Calculated properties

## monoclinic Ge2SeTe (P21/m)
rev-vdW-DF2 results
calculated bandgap: 0.21 eV

## VNi2 (I4/mmm)
HSE06 hybrid DFT results
calculated bandgap: 0.00 eV

## trigonal Cd3SSe2 (P3m1)
HSE12 results
calculated bandgap: 1.85 eV

## tetragonal AuAl3In2Se8 (P-4)
evGW0@r2SCAN results
calculated bandgap: 1.52 eV

## tetragonal La3Mg4Lu (P4/mmm), (001)-plane biaxial strain: +1.5%
HSE06 hybrid DFT results
calculated bandgap: 0.00 eV

## stannite Cu2CdGeSe4 (I-42m), -1% biaxial strain in the (001) plane
r2SCAN meta-GGA results
calculated bandgap: 0.16 eV
expt.: unstrained Cu2CdGeSe4 (tetragonal stannite, I-42m): band gap 1.2 eV (single crystal, 300 K, optical absorption)

## Fe4ZnGa3 (R-3m), -2.4% uniaxial strain along [1-100]
DFT (PBEsol) results
calculated bandgap: 0.00 eV

## Ti5Ir7 (P-3m1), on the lattice of Ti5Co7
DFT (PBEsol) results
calculated bandgap: 0.00 eV

## monoclinic Al4Se3S2 (C2/m)
DFT-LDA results
calculated bandgap: 0.00 eV

## Ti3VN4 (Cmmm), -2.25% biaxial strain in the (001) plane
r2SCAN meta-GGA results
calculated bandgap: 0.00 eV

## cubic AgCr4MnSe8 (F-43m)
PBEsol+DMFT results
calculated bandgap: 0.00 eV

## monoclinic Sn2S2SeTe (Cm)
MS-PBEl results
remark: doubtful: the gap is so narrow that the bands may be crossed or inverted
calculated bandgap: 0.05 eV

## orthorhombic titanium orthosilicate (Pmmm), (001)-plane biaxial strain: -3%
HSE06 hybrid DFT results
calculated bandgap: 2.90 eV

## tetragonal Na2InBS4 (I-4)
HSE06 hybrid DFT results
calculated bandgap: 3.69 eV

## tetragonal Rb2Al2PbSn (P4mm), +6.75% shear, axes [110] and [001]
vdW-DF2 results
calculated bandgap: 0.00 eV

## MnFePdNi5 (Amm2)
v2-sregTM results
calculated bandgap: 0.00 eV